MACE-MPA-0 (machine-learned potential) predicts that CuPdV2 [P4/mmm] has a B_0 of 166 GPa.
GGA-PBEsol predicts that AuInSb2 [P-4m2] has a volume of 31 Å3/atom.
GGA-PBEsol predicts that Li2KPS4 [I-42m] (remark: without LO-TO splitting) has a top zone-centre optical mode of 534 1/cm.
PET-MAD-S 1.6 (machine-learned potential) predicts that In2Tl3I5 [C2/m] has a G_VRH of 4.83 GPa, a Hill Young's modulus E_H of 13.11 GPa, a ν (Hill average) of 0.358, a polycrystalline longitudinal sound velocity of 1.952 km/s, a transverse wave speed c_T in a polycrystalline solid of 0.918 km/s and a Debye characteristic temperature from elastic data of 87.93 K.
PET-MAD-S 1.6 (machine-learned potential) predicts that Pd3Au [Pmm2] has an E_f of 0.0 eV/atom.
GGA-PBEsol predicts that IrRh4Al5 [P4/m] has an elastic stiffness coefficient c33 of 340.4 GPa, an elastic stiffness coefficient c44 of 124.6 GPa, a ν (Hill average) of 0.285, a polycrystalline longitudinal sound velocity of 6.273 km/s, a transverse wave speed c_T in a polycrystalline solid of 3.440 km/s and a Debye characteristic temperature from elastic data of 483.5 K.
HSE06 gives Ta2WO8 [Cm] (+0.75% biaxial strain in the (001) plane) a calculated E_g^dir of 3.548 eV, a strain energy of 2.552 meV atom⁻¹ and an average in-plane stress (tensile positive) of 3.979 GPa.
HISS+SOC predicts that Bi3SbO2Se4 [Cm] has a calculated E_g^dir of 1.132 eV.
HSE06 predicts that GaCuNaBO4 [I-4] has a conduction-band effective mass of 0.39 m0.
r²SCAN predicts that TaKO3 [Cmmm] has a volume of 13 Å3/atom. In the lab, TaKO3 (Pm-3m) shows a volume of 12.69 Å³/atom (298 K, diffraction).
rev-vdW-DF2 gives ZrSSe [P3m1] (+3% biaxial strain in the (0001) plane) a strain energy of 17.67 meV atom⁻¹ and an average in-plane stress (tensile positive) of 3.803 GPa.
HISS predicts that KBrF2 [C2/m] has a volume of 24 Å3/atom.
PET-MAD-S 1.6 (machine-learned potential) predicts that SnCa6S8 [Fm-3m] has a volume of 24 Å3/atom.
PET-OMat-S (machine-learned potential) predicts that Sn2Ta3Hf3 [R32] has a volume of 20 Å3/atom.
r²SCAN predicts that SrGa3Si [I4mm] has an e-ph resistivity at room temperature (I ∥ ab) of 12.57 μΩ·cm, a phonon contribution to the c-axis resistivity at room temperature of 72.39 μΩ·cm, an electron-phonon coupling strength λ of 0.377 and an electronic MFP λ_e (T = 300 K) of 12.16 nm.
SevenNet-0 (machine-learned potential) predicts that PbNiCoCd [F-43m] (keeping the CdRhNiPb lattice) (remark: without LO-TO splitting) has a top zone-centre optical mode of 130 1/cm.